| formula | symmetry | lab value | theory | mean atomic volume [Å^3/atom] |
|---|---|---|---|---|
| rhombohedral Mo₂N₄Ni₃ | R3̄m, no. 166 | - | r²SCAN | 12.4 |
| trigonal FeGaIrO₆Sc | P3m1, no. 156 | - | r²SCAN | 10.9 |
| tetragonal BTi₃ | I4/mmm, no. 139 | - | r²SCAN | 14.1 |
| monoclinic Ag₃LaO₅Sn | P2, no. 3 | - | r2SCAN+rVV10 | 15.3 |
| Ag3ZrNbS5 | Pc | - | r2SCAN+rVV10 | 20.4 |
| orthorhombic S₃TaTl | Pnma, no. 62 | volume 22.97 Å³/atom (diffraction) | r2SCAN+rVV10 | 23.0 |
| orthorhombic Sc₂Si | Pnma, no. 62 | - | r²SCAN | 20.4 |
| monoclinic NiSbSi₂ | P2₁/m, no. 11 | - | r2SCAN+rVV10 | 17.6 |